DFT results

chalcopyrite copper gallium selenide (I-42d) / a fit to the RPA's screening (on r2SCAN's bands) / range-separation parameter: 1.22 Å⁻¹
GdSiS3 (R-3) / DFT (r2SCAN) / formation energy: -1.45 eV per atom
Ni2SiP3 (R-3) / DFT (LDA) / net spin moment: 0.00 μ_B/atom
CsLa2YTe4 (R-3m) / r2SCAN+rVV10 / average volume per atom: 36.5 A^3/atom
ThZrN2 (R-3m) / DFT (r2SCAN) / net spin moment: 0.00 μ_B/atom
KPtGa6 (P4/mmm), (111) surface / r2SCAN+rVV10 / work function φ: 3.23 eV
Sr4Be4Ge19 (I-43m), (110) facet / DFT (r2SCAN) (remark: may be polar) / surface formation energy: 0.96 J m-2
LaHgBi2 (P4/mmm) / r2SCAN+rVV10 / net spin moment: 0.00 μ_B/atom
Ta8W6Mo2PtC8N7 (P-6m2) / DFT (PBEsol) / net spin moment: 0.00 μ_B/atom
Y3Co (Pnma), H_i defect / DFT (r2SCAN) / E_b of one added H atom: 0.99 eV / volume change on inserting one H atom: 4.7 Å3 / change in total cell magnetisation on addition of one hydrogen atom: 0.08 μ_B
Er2OsPd (Fm-3m) / DFT (r2SCAN) (remark: 4f moments left out) / net spin moment: 0.00 μ_B/atom
Cu2Nb7TcO20F (Cm) / DFT (r2SCAN) / net spin moment: 0.00 μ_B/atom
CsMo6O16F5 (C2) / HSE06+D3 / calculated band-gap energy: 3.85 eV
LiV4C4 (I4/mmm) / DFT (r2SCAN) / compression modulus: 185 GPa
Lu6Ni16Ge7 (Fm-3m), H_i defect / DFT (r2SCAN) / change in total cell magnetisation on addition of one hydrogen atom: 0.00 μ_B
NaGd2Os5Si5 (P4/nmm) / DFT (r2SCAN) / theoretical density: 10.45 g/cm³ / formation energy with respect to competing phases: 17 meV atom⁻¹ / energy of cohesion: 6.24 eV per atom / D(E_F): 0.47 per eV per atom
Cs2Cu4ScReTe4Se4 (C2) / DFT (r2SCAN) / theoretical density: 4.93 g/cm³ / formation energy with respect to competing phases: 152 meV atom⁻¹ / energy of cohesion: 3.59 eV per atom
ThPa2Te9 (P21/c) / optB86b-vdW / average volume per atom: 33.7 A^3/atom
Ac2MgGeO6 (C2/m) / hybrid DFT (HSE06) / net spin moment: 0.00 μ_B/atom
CdZn3S4 (R3m) / hybrid DFT (HSE06) / calculated minimum direct band gap: 2.71 eV / calculated E_g^SOC: 2.68 eV; vs experimental value: Cd0.25Zn0.75S (alloy, P63mc): band gap 3.2 eV (film, optical absorption)
AcRh2Si2 (P21/c), (001) surface / DFT (r2SCAN) / surface formation energy: 1.39 J m-2
HfZr2Se2 (I4/mmm) / r2SCAN+rVV10 / net spin moment: 0.00 μ_B/atom
Ba3BiO5 (C2) / hybrid DFT (HSE06) / calculated minimum direct band gap: 1.69 eV / calculated E_g^SOC: 0.73 eV
ScGaO3 (P63/mmc) / DFT (r2SCAN) / calculated band-gap energy: 3.55 eV